First-principles data

crystal & symmetry & case & experiment & method & remark & result \\
\hline
rhombohedral graphite (C) & R-3m, rhombohedral & - & volume 8.74 Å³/atom (diffraction) & rVV10 & - & mean atomic volume 8.9 Å3/atom \\
CsHg$_2$ & Fd-3m, cubic & Ba$_{\mathrm{Cs}}$, on 1 of 8 sublattice sites & - & MS2 & doubtful & density of states within about 0.4 eV of the Fermi energy 0.718 states/eV per atom \\
ordered Sb$_2$S$_{1.5}$Se$_{1.5}$ & Pm, monoclinic & As$_{\mathrm{S}}$ (site 5 of 6), on 1 of 12 sublattice sites & - & PBE+D3(BJ) & - & lattice parameter a 11.02 Å; lattice constant b 3.914 Å; length of lattice vector c 11.60 Å; mean distance between the dopant and its 3 nearest neighbours 2.728 Å; per-atom volume change ΔV/V$_0$ -0.195 % \\
TlAlF4 & P4/mmm & - & a = 3.659, c = 6.438 Å (diffraction) & DFT-PBEsol & - & lattice parameter a 3.650 Å; length of lattice vector c 6.329 Å \\
MnP-type IrSi & Pnma, orthorhombic & - & - & DFT-r2SCAN & - & density of states within about 0.2 eV of the Fermi energy 0.368 states/eV per atom \\
AlBN$_2$(11-20) slab & R3m, rhombohedral & 4.3-Å-thick slab & - & DFT-PBEsol & - & average nearest-neighbor distance 1.574 Å; film thickness measured between the outermost atomic centers 3.075 Å; minimum interatomic distance 1.442 Å \\
α-Ta & - & Zr$_{\mathrm{Ta}}$, on 1 of 32 sublattice sites & - & rVV10 & doubtful: it includes the strain energy of another functional's geometry & substitutional energy 0.54 eV \\
MgZn3Te4 & P-43m & - & - & DFT-PBE & - & harmonic mean of the directional hole effective masses 0.225 m_e; max. Γ phonon freq. (computed cell) 255.0 cm^-1; E$_{mix}$ (ref. ZnTe and MgTe, both F-43m) 12.71 meV per atom \\